DFT results

[PBE] zinc metatitanate in Pna21, #33, (010) slab, film thickness 7.6 Å: mean distance to the nearest neighbour = 1.875 Å, distance between the film's outermost nuclei = 7.361 Å, shortest distance between two atoms = 1.763 Å
[HSEsol] HfSn2S5Se in P3m1, #156, Sb_Se, substituted fraction x = 1/4 (remark: doubtful): net spin moment of the cell = 0.998 μB
[WC] Ga3AsN2 in Cmc21, #36, (110) slab, film thickness 10.3 Å: calculated band gap = 1.19 eV
[PBE] Fe, (110) film, about 8 Å thick, with Ru for the outermost Fe: net moment = 1.36 μB/atom
[PBEsol] CoNiRu in Imm2, (010) surface, 7.1 Å film: work function = 5.17 eV
[optB86b-vdW] LiAg2 in P2/m, #10, (001) slab, film thickness 20.2 Å: density of states within about 0.2 eV of the Fermi level = 0.298 states/eV per atom
[PBEsol] CaNi2Si in P63/mmc, Zn substituting for Ni, 1 in 16: lattice constant a = 3.965 Å, lattice constant c = 9.749 Å, mean distance from the doped site to its 6 nearest neighbours = 2.452 Å, change in volume per atom = 0.944 %
[PBEsol] hcp strontium, (10-10) slab, film thickness 10.8 Å (remark: doubtful): density of states within about 0.2 eV of the Fermi level = 1.508 states/eV per atom
[PBE] Al3PAsSb in Cm, #8, neutral P_Sb, 36-atom supercell, referenced to the pure elements (remark: doubtful: it includes the strain energy of another functional's geometry): defect formation energy = -1.07 eV
[LDA] ω-hafnium, (0001) slab, film thickness 7.1 Å: surface energy = 1.99 J/m2
[r2SCAN] IrRh2Sn in I4/mmm, (100) surface, 5.9 Å film: density of states within about 0.2 eV of the Fermi level = 0.811 states/eV per atom
[LAK] rhombohedral Sb in R-3m, Pb substituting for Sb, 1 in 32 (remark: doubtful): density of states within about 0.4 eV of the Fermi level = 0.187 states/eV per atom
[PW91] L21 MnRh2Ge, (110) slab, film thickness 4.3 Å: net moment = 1.12 μB/atom
[PBE] CoAl in R-3m, (10-10) surface, 4.6 Å film: density of states within about 0.2 eV of the Fermi level = 0.729 states/eV per atom, spin polarisation near the Fermi level = -23.13 %, largest spin moment on one atom = 1.419 μB
[AM05] MgCd2Hg3S6 in Cm, #8, neutral V_Hg (site 1 of 2), simulation box of 36 atoms: largest spin moment on one atom = 0.000 μB
[PBE] NiCuAl3 in P3m1, #156: energy of formation = -0.43 eV/atom
[PBE] monoclinic HfO2 in P21/c, (001) surface, 7.8 Å film: surface energy = 1.45 J/m2
[r2SCAN] cesium dichloroiodide in R-3m, #166, (10-10) slab, film thickness 5.4 Å: mean distance to the nearest neighbour = 2.801 Å, distance between the film's outermost nuclei = 3.885 Å, shortest distance between two atoms = 2.543 Å
[LDA] PtNiGeSi in Pmc21, #26, (010) slab, film thickness 11.8 Å: work function = 4.82 eV
[PBEsol+D3(BJ)] LaAgF4 in R-3m: mean electron mass = 0.57 m_e
[rev-vdW-DF2] 2H-tungsten disulfide, sheet, layer count 4: ionization energy = 5.38 eV; vs observed: WS2 (R3m): ionisation energy = 5.74 eV (film, 1 layer)
[HSE06@PBE] ZnN4H8Br2 in C2/m, #12: calculated widest gap near the Fermi level = 5.703 eV, calculated gap between filled and empty levels = 5.703 eV
[PBE] CdZnSn2O6 in R3, #146 (remark: doubtful): hole mass (harmonic mean over directions) = 2.694 m_e
[PBE] TiIrSi2 in Pmc21, #26: density of states within about 0.2 eV of the Fermi level = 0.605 states/eV per atom